Calculations on a neutral Se-site vacancy (V_Se) (site 3 of 6) in a sheet of In4Se3S (32-atom cell) with HSE03 (remark: doubtful) yield an ionization energy of 5.79 eV. Calculations on Cu replacing Ta (Cu_Ta) in TaB2 (tantalum diboride) (space group P-3m1) (1 in 18) with hybrid DFT (HSE06) yield a density of states within about 0.4 eV of the Fermi energy of 0.243 states/eV per atom. Calculations on the (10-11) surface of Mg6Pt2Ag (space group P-3m1) (10.8 Å film) with DFT-PBEsol yield a density of states within about 0.2 eV of the Fermi energy of 0.429 states/eV per atom. In the lab, SrFeO3 (Pm-3m) shows an ordered moment of 2.96 μB (for Fe, at 2 K, by neutron diffraction, on a single crystal). With hybrid DFT (HSE06), we obtain for perovskite strontium ferrate(IV) a density of states within about 0.4 eV of the Fermi energy of 0.080 states/eV per atom, a spin polarization near E_F of 98.44 % and a maximum local spin moment of 3.639 Bohr magnetons.